First-principles data

Formula & Space group & experiment & Method & Volume [Å^3/atom] \\
\hline
GaAgPtMg & No. 216 & - & r2SCAN & 15.8 \\
CoTa₅ & No. 65 & - & r2SCAN & 16.7 \\
ordered In₀.₅Al₀.₅S & No. 62 & - & r²SCAN+rVV10 & 23.7 \\
Cs₂BrClF₁₂ & No. 148 & - & r2SCAN & 17.3 \\
GaCoMo & No. 216 & - & MACE-MPA-0 (machine-learned potential) & 15.0 \\
Yb₅Si₃ & No. 193 & - & PBEsol & 24.0 \\
dititanium carbide & No. 62 & - & r2SCAN & 13.2 \\
Pt₂CoW & No. 63 & - & r2SCAN & 14.3 \\
Sc5GaN6 & C2/m & - & MACE-MPA-0 (machine-learned potential) & 11.2 \\
PtFe₃ & No. 194 & PtFe3 (Pm-3m): volume = 12.97 Å³/atom (diffraction) & SevenNet-0 (machine-learned potential) & 13.1 \\
InZnCsCl₆ & No. 149 & - & PBEsol & 31.1 \\
ZnBa₂AsSb & No. 11 & - & r2SCAN & 35.3 \\